First-principles data

Calculations on WTi [Cmmm] (under biaxial strain of +1% in the (001) plane) with revPBE yield a DOS within ~0.2 eV of E<sub>F</sub> of 1.415 states/eV per atom, a ⟨v<sub>F</sub>⟩ of 3.919 10⁵ m/s, an energy relative to the unstrained structure of 2.815 meV/atom and a mean in-plane stress σ<sub>∥</sub> (positive = tensile) of 2.869 GPa.
Calculations on ReNbS<sub>2</sub>Te<sub>2</sub> [P-6m2] with DFT (LDA) yield a DOS within ~0.2 eV of E<sub>F</sub> of 1.010 states/eV per atom.
Calculations on NbTaCN [Pm] with DFT-PBE yield a DOS within ~0.2 eV of E<sub>F</sub> of 0.593 states/eV per atom.
Calculations on IrPdGe [P6<sub>3</sub>/mmc] (P = 8 GPa) with DFT-PBE yield a DOS within ~0.2 eV of E<sub>F</sub> of 0.511 states/eV per atom.
With revPBE, we obtain for Ta<sub>3</sub>CN<sub>2</sub> [Amm2] (remark: doubtful: the average over energy may be far from the value at the Fermi level itself, and can even change the other way) a DOS within ~0.2 eV of E<sub>F</sub> of 0.221 states/eV per atom.
With DFT-r2SCAN, we obtain for a sheet of VSe2 a DOS within ~0.2 eV of E<sub>F</sub> of 0.807 states/eV per atom.
With r²SCAN+rVV10, we obtain for ordered Zr<sub>0.5</sub>Ti<sub>0.5</sub>Br<sub>1.5</sub>Cl<sub>1.5</sub> [P31m] a DOS within ~0.2 eV of E<sub>F</sub> of 0.385 states/eV per atom, an electron spin polarization in an energy window around E<sub>F</sub> of 79.15 % and a highest spin magnetic moment among all atomic sites of 0.479 Bohr magnetons.
Calculations on iron monoxide (FeO) [Fm-3m] (under biaxial strain of +2.4% in the (111) plane) with DFT-PBEsol yield a DOS within ~0.2 eV of E<sub>F</sub> of 0.625 states/eV per atom, a ⟨v<sub>F</sub>⟩ of 3.040 10⁵ m/s, an electron spin polarization in an energy window around E<sub>F</sub> of -99.45 %, a highest spin magnetic moment among all atomic sites of 3.543 Bohr magnetons, an energy relative to the unstrained structure of 6.404 meV/atom and a mean in-plane stress σ<sub>∥</sub> (positive = tensile) of 4.436 GPa. Experiment gives FeO (Fm-3m) an ordered moment of 4.03 μB (for Fe, for the composition Fe₀.₉₉O, at 8 K, by neutron diffraction, on a powder).
Calculations on WSO<sub>6</sub> [P4/mmm] with DFT-PBEsol yield a DOS within ~0.2 eV of E<sub>F</sub> of 0.475 states/eV per atom.
With DFT-PBEsol, we obtain for HTT lanthanum copper oxide a DOS within ~0.2 eV of E<sub>F</sub> of 0.161 states/eV per atom.
Calculations on NiCoSi<sub>4</sub> [P4/mmm] with DFT-PBE yield a DOS within ~0.2 eV of E<sub>F</sub> of 0.179 states/eV per atom.
With DFT-PBEsol, we obtain for AlHgO<sub>2</sub> [R-3m] a DOS within ~0.2 eV of E<sub>F</sub> of 0.378 states/eV per atom and a ⟨v<sub>F</sub>⟩ of 3.620 10⁵ m/s.